{"formula": "V5W4", "sg": "I4/mmm, tetragonal", "xc": "DFT-PBEsol", "volume [A^3/atom]": 14.1}
{"formula": "WN2", "sg": "Fm-3m", "xc": "PET-OMat-S (machine-learned potential)", "volume [A^3/atom]": 10.1, "lab value": "WN2 (R-3m): volume = 13.18 Å³/atom (diffraction)"}
{"formula": "HfNi4P2", "sg": "P42/mnm, tetragonal", "xc": "DFT-r2SCAN", "volume [A^3/atom]": 11.9}
{"formula": "HfZrCu3", "sg": "Cmcm, orthorhombic", "xc": "r2SCAN+SOC", "volume [A^3/atom]": 15.9}
{"formula": "high-temperature BaGeO3", "xc": "rigid-ion Morse (force field)", "volume [A^3/atom]": 17.6}
{"formula": "CuGeO3", "sg": "P21/c, monoclinic", "xc": "SevenNet-l3i5 (machine-learned potential)", "volume [A^3/atom]": 10.7, "lab value": "CuGeO3 (Pmma): volume = 11.98 Å³/atom (diffraction)"}
{"formula": "BaSrScTiO6", "sg": "F-43m, cubic", "xc": "AM05", "volume [A^3/atom]": 13.1}
{"formula": "ScVIr6", "sg": "P4/mmm, tetragonal", "xc": "DFT-PBEsol", "volume [A^3/atom]": 14.2}
{"formula": "Sr3ZnIn", "sg": "Cmcm, orthorhombic", "xc": "DFT-r2SCAN", "volume [A^3/atom]": 36.4}
{"formula": "ordered Cr2In0.5Al0.5C", "sg": "P-6m2, hexagonal", "xc": "DFT-PBEsol", "volume [A^3/atom]": 11.5}
{"formula": "MgFeRhPt", "sg": "F-43m, cubic", "xc": "DFT-r2SCAN", "volume [A^3/atom]": 14.3}
{"formula": "ordered NbNiGe0.5Si0.5", "sg": "Pmc21, orthorhombic", "xc": "PET-OMat-S (machine-learned potential)", "volume [A^3/atom]": 14.0}
{"formula": "Y6As5Bi", "sg": "C2/m, monoclinic", "xc": "DFT-PBEsol", "volume [A^3/atom]": 24.8}
{"formula": "ordered Na0.75Li0.25O", "sg": "Cm, monoclinic", "xc": "DFT-HSE06", "volume [A^3/atom]": 12.9}
{"formula": "NaBC", "sg": "P63/mmc", "xc": "r2SCAN+D3(BJ)-ATM", "volume [A^3/atom]": 9.4}
{"formula": "Sc3MnS4", "sg": "Pm-3m", "xc": "DFT-r2SCAN", "volume [A^3/atom]": 17.6}
{"formula": "BaAg2VSe2S2", "sg": "C2, monoclinic", "xc": "DFT-PBEsol", "volume [A^3/atom]": 23.9}
{"formula": "MgLaAgIn", "sg": "F-43m", "xc": "r2SCAN+SOC", "volume [A^3/atom]": 24.9}
{"formula": "Nb4BC7", "sg": "P-6m2, hexagonal", "xc": "PET-OMAD-S (machine-learned potential)", "remark": "doubtful: it relaxed to a cell whose proportions differ from the given one's by over 8%", "volume [A^3/atom]": 8.8}
{"formula": "Sc2S3", "sg": "Fddd", "xc": "r2SCAN+rVV10", "volume [A^3/atom]": 21.0}
{"formula": "LaPtAlSi2", "sg": "I4mm, tetragonal", "xc": "PET-OMAD-S (machine-learned potential)", "volume [A^3/atom]": 18.5}
{"formula": "Ti3Fe3As2P", "sg": "P-6, hexagonal", "xc": "MACE-MPA-0 (machine-learned potential)", "volume [A^3/atom]": 13.1}
{"formula": "BaSr3Ca4Sn4", "sg": "Pm", "xc": "PET-MAD-S 1.6 (machine-learned potential)", "volume [A^3/atom]": 35.8}
{"formula": "BaAu2InSn", "sg": "I-4m2, tetragonal", "xc": "DFT-r2SCAN", "volume [A^3/atom]": 26.3}